DFT results

| Formula | Symmetry | Case | Method | Volume [Å³ per atom] | observed |
|---|---|---|---|---|---|
| orthorhombic Gd3RuO7 | Cmcm | - | r²SCAN+rVV10 | 13 | volume 13.11 Å³/atom (diffraction) |
| trigonal Hf2Ru5OsAl4 | P-3m1 | - | DFT (r2SCAN) | 15 | - |
| orthorhombic LaHgSb | Cmcm | - | r²SCAN+D4 | 31 | - |
| orthorhombic Ni2RuWRe2O12 | Cmmm | - | DFT (r2SCAN) | 11 | - |
| KLiTiSiO5 | P4/nmm | - | DFT (r2SCAN) | 12 | - |
| hexagonal DyRhIn | P-62m | - | DFT (r2SCAN) | 21 | volume 20.84 Å³/atom (diffraction) |
| hexagonal Th5Be4Ga2Si5 | P-6m2 | - | DFT (r2SCAN) | 20 | - |
| antiperovskite Co3ZnN | - | spin-paired calculation | DFT (r2SCAN) | 10 | - |
| SnSi9 | I-4 | - | r²SCAN+rVV10 | 21 | - |
| triclinic NaFeAs2O7 | P-1 | - | r²SCAN+U | 13 | - |
| ZrAl4C4 | P-3m1 | - | hybrid DFT (HSE06) | 12 | - |
| tetragonal vanadium diantimonide | I4/mcm | - | DFT (r2SCAN) | 21 | volume 20.18 Å³/atom (293 K, diffraction) |
| Zr2GaN | P63/mmc | - | r²SCAN+rVV10 | 16 | - |
| Sr2YN2 | R-3m | - | r²SCAN+rVV10 | 22 | - |
| Y6Cu16Al7 | Fm-3m | - | DFT (r2SCAN) | 16 | - |
| Pt3Se2S4 | P3m1 | - | r²SCAN+rVV10 | 19 | - |
| rutile-type ruthenium dioxide | - | - | DFT (r2SCAN) | 10 | volume 10.45 Å³/atom (diffraction) |
| FeAl6Ge4S12 | I-43m | - | r²SCAN+rVV10 | 23 | - |
| monoclinic NbSbO4 | Cc | - | DFT (r2SCAN) | 14 | NbSbO4 (Pna21): volume 13.47 Å³/atom (diffraction) |
| trigonal LiPbGaF6 | P-31c | - | PBE0 | 14 | - |
| triclinic AlMoSb11As11Te36 | P1 | - | r²SCAN+rVV10 | 31 | - |
| monoclinic Pt7RhO15F | Pm | - | B3LYP | 11 | - |
| orthorhombic BeAl2SiO6 | Pmna | - | DFT (r2SCAN) | 9 | - |
| cubic Cs4SnSe4 | P-43m | - | DFT (r2SCAN) | 43 | - |
| trigonal Co2NiCuAl6 | P3m1 | - | DFT (r2SCAN) | 14 | - |
| triclinic (C6H10N2)Br2 | P-1 | - | r²SCAN+rVV10 | 10 | volume 10.66 Å³/atom (100 K, diffraction) |
| triclinic GdAl23TiGe5O48 | P1 | - | DFT (r2SCAN) | 10 | - |
| tetragonal LaZnPO | P4/nmm | - | DFT (r2SCAN) | 18 | - |
| Cu3Ta2O8 | P-1 | - | r²SCAN+U+rVV10 | 11 | - |
| orthorhombic Ni2Pt9CuZn3Al | Pmmm | - | DFT (r2SCAN) | 14 | - |
| rhombohedral ThCo2 | R-3m | - | DFT (r2SCAN) | 16 | - |
| brannerite-type MgV2O6 | C2/m | - | r²SCAN+U | 11 | volume 11.28 Å³/atom (diffraction) |